Calculated properties

As measured, Sn2K2O3 (R-3m) has a = 6.001, c = 14.327 Å (rhombohedral, X-ray diffraction). With DFT (PBE), we obtain for rhombohedral Sn2K2O3 (R-3m, #166) an a-axis length of 6.147 Å and a c lattice constant of 14.45 Å.

With rev-vdW-DF2, we obtain for a sheet of SiP2 (Pbam) (3 layers) a conduction band minimum below the vacuum level of 4.41 eV.

With PET-MAD-S 1.6+D3(BJ) (machine-learned potential), we obtain for cesium rubidium tin chloride (CsRbSnCl6) (F-43m, #216) a formation enthalpy of -1.85 eV per atom.

With WC, we obtain for W substituting for Mo (site 2 of 2) in FeMoPSb (Pm) (25% W) a DOS within ~0.4 eV of EF of 0.791 states/eV per atom, a spin polarisation in the vicinity of the Fermi level of -14.81 %, a total spin magnetic moment of the cell of 2.469 μB and a highest spin moment of any atom of 0.962 μB.

With DFT-LDA, we obtain for the point defect Ge(Si) (next to 6 Ni, 1 Pt and 6 Si) in platinum nickel silicide (PtNi3Si4) (R3, #146) (Ge doping level: 12.5%) a DOS within ~0.4 eV of EF of 0.380 states/eV per atom.

Calculations on the (100) surface of Si2CGe (Pmn21) (6.7 Å film) with MACE-MPA-0 (machine-learned potential) yield a surface energy γ of 1.07 J/m².

Calculations on cobalt nickel silicide (Co2NiSi6) (I4/mmm, #139) with DFT (PBE) yield a DOS within ~0.2 eV of EF of 0.244 states/eV per atom.

Calculations on ordered Si0.5Sn0.25Ge0.25 (P31m, #157) with r2SCAN meta-GGA yield a maximum zone-centre vibrational frequency of the computational cell of 453.9 cm^-1 and an E_mix (ref. SiGe and SiSn, both P-6m2) of 13.81 meV/atom.

With DFT-LDA, we obtain for an isolated sheet of nickel dibromide (R-3m, #166) (number of layers: 1) a conduction band minimum below the vacuum level of 5.56 eV.

With DFT (PBEsol), we obtain for the point defect Al(Sn) in Ag2InSn intermetallic (P4/mmm, #123) (Al doping level: 12.5%) a DOS within ~0.4 eV of EF of 0.328 states/eV per atom.

Calculations on the point defect B(C) (site 4 of 4) in Si2C3 (I-4m2, #119) (site fraction 1/30) with PBE+D3(BJ) (remark: doubtful) yield a total spin magnetic moment of the cell of 0.340 μB and a highest spin moment of any atom of 0.083 μB.

With DFT (PBE), we obtain for the (001) surface of hafnium titanium carbide (Hf2TiC3) (Immm, #71) (14.3 Å thick film) (remark: doubtful: it includes the strain energy of another functional's geometry) a surface energy γ of 3.60 J/m².

With SevenNet-0+D3(BJ) (machine-learned potential), we obtain for ordered Zr0.25Ti0.75SO (Cm, #8) a Hill shear modulus of 15.10 GPa, an E_Hill of 38.78 GPa, a maximum zone-centre vibrational frequency of the computational cell of 758.0 cm^-1, a VRH Poisson's ratio of 0.284, a longitudinal acoustic velocity (polycrystalline average) of 3.973 km/s and a vt (polycrystal) of 2.183 km/s.

When Si (Fd-3m) is measured, the volume is 20.02 Å³/atom (298 K, diffraction). With DFT (PBEsol), we obtain for elemental silicon-I a V/N of 20.3 Å³ per atom.

Calculations on ordered Zr0.5Ti0.5SeTe (Pm, #6) with PBE+D3(BJ) yield a DOS within ~0.4 eV of EF of 0.372 states/eV per atom.

With DFT (PBE), we obtain for the (001) surface of cobalt nickel silicide (CoNiSi2) (P2_1, #4) (17.9 Å thick film) a DOS within ~0.2 eV of EF of 0.481 states/eV per atom.

With DFT (PBE), we obtain for the point defect Zr(Hf)^{0} in ordered Hf0.25Zr0.75N (I4/mmm, #139) (supercell of 32 atoms) an avg. 1NN radial relaxation around the defect (+ outward, − inward) of 0.038 Å and a maximum change in position of a host atom of 0.040 Å.

With DFT (PBE), we obtain for ordered Hf0.5Zr0.5Ge2SiO8 (C2/m, #12) an average electron effective mass of 0.38 m₀.

Experimentally, SiO2 (amorphous) has an ionisation energy of 9.4 eV. Calculations on the (110) surface of stishovite (SiO2) (P42/mnm) (14.8 Å film) with HSE06@PBE yield an IP of 9.26 eV.

With DFT (PBE), we obtain for the (11-20) surface of ordered Sc0.5Al0.5N (P3m1, #156) (10.0 Å thick film) an IP of 4.25 eV.

Calculations on Li4Hf2MoWO12 (C2) with DFT (PBE) yield a V/N of 12.6 Å³ per atom.

Calculations on C15 Mg2La (Fd-3m) with revTPSS yield a DOS within ~0.4 eV of EF of 1.030 states/eV per atom.

Calculations on the (0001) surface of Mo2As2O (R-3m, #166) (18.9 Å thick film) with DFT (PBE) yield a DOS within ~0.2 eV of EF of 0.818 states/eV per atom.

Calculations on a neutral Li interstitial in Sn2S3Se (Imm2) (24-atom cell, from the pure elements) with r2SCAN+D3(BJ) (remark: doubtful: it includes the strain energy of another functional's geometry) yield an E_form of -1.86 eV.

With HSE06 hybrid DFT, we obtain for ordered Cd0.5Hg0.5S0.5Se0.5 (R3m, #160) a calculated electronic band gap of 0.75 eV.

With PET-MAD-S 1.6 (machine-learned potential), we obtain for Mg2ZnHgSTe3 (Pmm2) a vt (polycrystal) of 1.812 km/s and a Debye temperature from elastic wave velocities of 195.0 K.

Calculations on the point defect Hf(i)^{0} in ordered Hf0.8Zr0.2C (C2/m, #12) (supercell of 30 atoms) with r2SCAN meta-GGA yield a maximum change in position of a host atom of 0.499 Å.

Calculations on an isolated sheet of titanium(IV) sulfide (P-3m1, #164) (number of layers: 1) with DFT (PBE) (remark: doubtful) yield a DOS within ~0.2 eV of EF of 0.149 states/eV per atom.

Calculations on the point defect Sn(i)^{0} in tin arsenide (Sn4As3) (R-3m, #166) (in the tin-rich limit, using a cell of 28 atoms) with DFT-LDA (remark: doubtful: it includes the strain energy of another functional's geometry) yield an E_form of 1.52 eV.

With PBE+D3(BJ), we obtain for a neutral O interstitial in WMo3S6Se2 (P3m1) (36-atom cell, from the pure elements) (remark: doubtful: the cells may differ in a second way, such as a distortion that only some of them made, so their differences needn't come from the stated change) an E_form of -0.22 eV.

With DFT-LDA, we obtain for the (001) surface of tetragonal gamma-lithium metaaluminate (6.3 Å thick film) a calculated electronic band gap of 3.82 eV.

Calculations on BaZn2P2 (I4/mmm) with TPSS yield a DOS within ~0.4 eV of EF of 0.080 states/eV per atom.